Calculations on SnCN2H5I2Br in Pm with PBEsol+D3 yield an effective mass of electrons of 0.39 m_e.
When GeSe (orthorhombic layered, Pnma) is measured, the ionisation energy is 5.48 eV (XPS). Calculations on a 2D sheet of alpha-germanium(II) selenide (2 layers) with LDA yield an E_vac − E_VBM of 4.78 eV.
With PBE, we obtain for SnSiGe₂ in No. 160 (under +3% of biaxial strain in the (0001) plane ({111} on the underlying cubic axes)) an a-axis lattice constant of 4.298 angstrom and a lattice constant c of 20.32 angstrom.
Calculations on a tetragonal chromium monoboride(1 1 0) slab (4.1 Å film) with PBEsol (remark: doubtful) yield a surface energy of 3.34 J/m^2.